DFT results

rhombohedral Sc4CoPd2Zn (R-3m), O_{i}[0], 32-atom simulation cell | r2SCAN | DOS within ~0.4 eV of EF: 0.592 states/eV per atom
monoclinic SnPSe3 (P21/c), Te_{Se} (site 2 of 3), site fraction 1/24 | r²SCAN+rVV10 | calculated largest gap near EF: 1.748 eV | calculated HOMO-LUMO gap: 1.748 eV [lab value: undoped SnPSe3 (P21/c): band gap 1.73 eV (single crystal)]
trigonal Ta4Mo4Si4BC11 (P3m1) | r2SCAN | lattice constant a: 6.387 Å | c lattice constant: 8.474 Å
monoclinic Ca6S5 (C2/m), Sb_{S} (site 3 of 3), site fraction 1/15 | r2SCAN | lattice constant a: 7.028 Å | b: 12.13 Å | c lattice constant: 7.045 Å | average distance from the dopant site to its 6 nearest neighbors: 2.964 Å | per-atom volume change ΔV/V0: 3.172 %
Cu2ZnSnS4 (C2) | PET-MAD-S 1.6 (machine-learned potential) | V/N: 19.9 Å3/atom [lab value: Cu2ZnSnS4 (I-4): volume 20.02 Å³/atom (293 K, diffraction)]
monoclinic Mg2Cd4S3Se3 (P2/m), As_{Se} (next to 2 Cd and 4 Mg), site fraction 1/6 | HSE03 (remark: doubtful) | total magnetic moment per cell: 0.001 Bohr magnetons | largest single-site spin moment (m_max): 0.001 Bohr magnetons
rhombohedral CoNiCu6 (R3m) | EAM (force field) | frequency of the lowest Γ-point optical mode (negative values denote imaginary frequencies): 42.98 cm-1
orthorhombic hafnium monoboride (HfB) (Cmcm), (001) slab, 8.0 Å thick layer | HSE06 | calculated electronic band gap: 0.00 eV [lab value: bulk HfB (cubic, Fm-3m): band gap 0 eV (a metal, no gap)]
cubic W3Al (Pm-3n), Cd_{Al}, site fraction 1/8 | r2SCAN | lattice constant a: 4.992 Å | average distance from the dopant site to its 12 nearest neighbors: 2.832 Å | per-atom volume change ΔV/V0: 0.877 %
monoclinic Rb2Cd2SSe2 (C2/m) | r²SCAN+D3(BJ)-ATM (remark: doubtful) | mh* (harmonic average over directions): 0.747 m₀
2H-barium nickelate, Ga_{Ni}, site fraction 1/6 | HSE06 | calculated HOMO-LUMO gap: 0.000 eV
hexagonal NbWMo2Te8 (P-6m2), I_{Te} (site 4 of 4), site fraction 1/32 | BEEF-vdW (remark: doubtful: the cells may differ in a second way, such as a distortion that only some of them made, so their differences needn't come from the stated change) | DOS within ~0.4 eV of EF: 0.375 states/eV per atom